First-principles data

| compound | space group | system | theory | remark | result | experiment |
|---|---|---|---|---|---|---|
| ZrSnPtSe6 | R3 | - | GGA-PBE | - | hole effective mass m_h* harmonically averaged over directions 0.409 m_e | - |
| Na2VWO6 | Pnn2 | - | PBE+U | - | cell volume per atom 12 Å³/atom | - |
| HfTi3O8 | C222 | -2% biaxial strain in the (001) plane | GGA-PBEsol | doubtful | hole effective mass m_h* harmonically averaged over directions 2.264 m_e | - |
| O3-sodium cobalt oxide | R-3m, rhombohedral | - | GGA-PBEsol | - | ρ 5.099 g/cm³; mean nearest-neighbor separation 2.023 Å; lattice parameter a 2.891 Å; c 15.38 Å; average of the 6 shortest interatomic distances from the Na site 2.314 Å | a = 2.889, c = 15.609 Å (O3 three-layer trigonal, single crystal, hexagonal setting, single-crystal diffraction) |